herzenbergite (SnS)
functional: HSE
calculated band gap: 1.11 eV
experiment: band gap 1.15 eV (orthorhombic layered, 80 K, optical absorption)

Ca2LaH2F5 (space group Imm2)
functional: HSE
calculated least direct gap: 4.27 eV

Cd3(BO3)2 (space group Pnnm)
functional: r²SCAN
electron effective mass: 0.38 electron masses

Rb2In4O7 (space group P-31m)
functional: r²SCAN
volume: 15.7 Å³ per atom

NaInCl2 (space group P4/mmm)
functional: r2SCAN+rVV10
remark: without LO-TO splitting
highest zone-center phonon: 100 cm⁻¹

CaInSnH (space group P3m1)
functional: HSE
calculated least direct gap: 1.52 eV

LuRu3Si2 (space group P6/mmm)
functional: r²SCAN
remark: the magnetic order is undecided
largest atomic moment: 0.33 μB
magnetisation: 0.12 T
size of the spin polarisation at Fermi level: 20 %
lead of parallel spins over the best other order: 3 meV per magnetic atom

t-Te
functional: r2SCAN+D4
density: 6.60 g/cm³
states at Fermi level: 0.459 per eV per atom
experiment: density 6.24 g/cm³ (hexagonal-rhombohedral, metallic)

MgTiRh2 (space group Fm-3m)
functional: r²SCAN
formation energy: -0.83 eV per atom

Re2Ga3Ge3 (space group Cmmm)
functional: r²SCAN
formation energy: 0.00 eV per atom

RbBa3Bi4O12 (space group Im-3m)
functional: r²SCAN
least plasma energy over polarisations: 3.79 eV
share of sunlight that a flat surface absorbs: 51 %
plasmonic quality −ε1/ε2 at 633 nm: 0.00
reflectance at 633 nm: 1 %
transmittance of daylight through a film 10 nm thick: 91 %
contrast of the reflectance between polarisations at 633 nm: 0 points

NaSbTe2 (space group R-3m), temperature: 600, carriers: holes, doping: 19
functional: strained cells' stresses (r2SCAN+rVV10)
longitudinal modulus, as AMSET was given it: 60 GPa